PBE gives Cs2AgInCl6 double perovskite (No. 225) a calculated smallest direct band-gap energy Eg,dir of 1.03 eV.
PBE0 gives rutile MgF2 (No. 136) (structure relaxed at the r²SCAN level) a calculated smallest direct band-gap energy Eg,dir of 10.24 eV. When it is measured, the band gap is 12.2 eV.
HSE06 predicts that KAg2PS4 (No. 121) has a calculated smallest direct band-gap energy Eg,dir of 3.09 eV.
PBE0 predicts that CaNb2O6 (Pbcn) (on the r2SCAN structure) has a calculated smallest direct band-gap energy Eg,dir of 6.19 eV.
r²SCANh gives stannite-type Cu2CoSnS4 (structure relaxed at the r²SCAN level) a calculated smallest direct band-gap energy Eg,dir of 1.46 eV.
HSE06 gives CaGa2O4 (Pna21) a calculated smallest direct band-gap energy Eg,dir of 4.86 eV.
HSE06+D3 gives HfGeO4 (I41/a) a calculated smallest direct band-gap energy Eg,dir of 6.49 eV.
HSE06+D3 predicts that erbium aluminum garnet (Er3Al5O12) (remark: 4f levels left out) has a calculated smallest direct band-gap energy Eg,dir of 6.48 eV.
HSE06, corrected for spin-orbit coupling predicts that alpha-BiB3O6 (No. 5) has a calculated smallest direct band-gap energy Eg,dir of 5.07 eV.
rVV10 predicts that Nd4InSbS9 (P43212) (remark: 4f levels left out) has a calculated smallest direct band-gap energy Eg,dir of 2.11 eV.
r2SCAN predicts that CoP2 (No. 14) has a calculated smallest direct band-gap energy Eg,dir of 0.58 eV. Measurements on CoP2 (P21/c) find a band gap of 0.34 eV (powder, temperature dependence of resistivity).
r²SCAN0 gives Sr2CuO2Cl2 (I4/mmm) a calculated smallest direct band-gap energy Eg,dir of 5.12 eV.
r²SCANh predicts that scheelite LiLuF4 has a calculated smallest direct band-gap energy Eg,dir of 9.57 eV. As measured, LiLuF4 (I41/a) has a band gap of 10.4 eV (scheelite, single crystal).
HSE06+D3 gives neodymium orthoferrite (NdFeO3) (remark: 4f levels left out) a calculated smallest direct band-gap energy Eg,dir of 3.63 eV. In experiments on NdFeO3 (Pnma), the optical gap is 2.06 eV (orthorhombic).
HSE06 gives kamiokite (Fe2Mo3O8) a calculated smallest direct band-gap energy Eg,dir of 2.08 eV. As measured, it has a band gap of 1.08 eV (300 K, ellipsometry).
HSE06 predicts that barite-type BaCrO4 has a calculated smallest direct band-gap energy Eg,dir of 4.58 eV. In experiments on it, the band gap is 2.63 eV.
B3LYP gives P-phase NaNbO3 (No. 57) a calculated smallest direct band-gap energy Eg,dir of 4.23 eV. When it is measured, the smallest direct gap is 4.45 eV (295 K, spectroscopic ellipsometry).
QSGW gives cubic BaSnO3 (No. 221) (structure relaxed at the r²SCAN level) a calculated smallest direct band-gap energy Eg,dir of 4.62 eV. In the lab, it shows a smallest direct gap of 3.5 eV (cubic perovskite, approximate).
GLLB-SC predicts that InSb2Se4Br (No. 12) (geometry from r2SCAN plus rVV10 nonlocal correlation) has a calculated smallest direct band-gap energy Eg,dir of 1.97 eV. Experiment gives it a band gap of 1.35 eV (UV-vis diffuse reflectance).
r2SCAN gives BaCuSF (No. 129) a calculated smallest direct band-gap energy Eg,dir of 1.86 eV. Experimentally, it has a band gap of 3.2 eV (P4/nmm, 298 K, bulk, undoped).
G0W0@PBE predicts that Y3Sc2Al3O12 (No. 230) (structure relaxed at the r²SCAN level) has a calculated smallest direct band-gap energy Eg,dir of 6.77 eV. As measured, it has a band gap of 6.0 eV (garnet, 298 K).
PBEsol predicts that Na2Te (Fm-3m) has a calculated smallest direct band-gap energy Eg,dir of 2.00 eV.
B3LYP gives Ba2GaSe4 (P21/c) a calculated smallest direct band-gap energy Eg,dir of 2.41 eV. Measurements on Ba2GaSe4 (P21/c) find a band gap of 1.63 eV (UV/vis/NIR diffuse reflectance).
HSE06+D3 gives BiMnO3 (No. 15) a calculated smallest direct band-gap energy Eg,dir of 2.04 eV. In the lab, it shows a band gap of 0.9 eV (monoclinic distorted perovskite, powder, soft X-ray emission and absorption).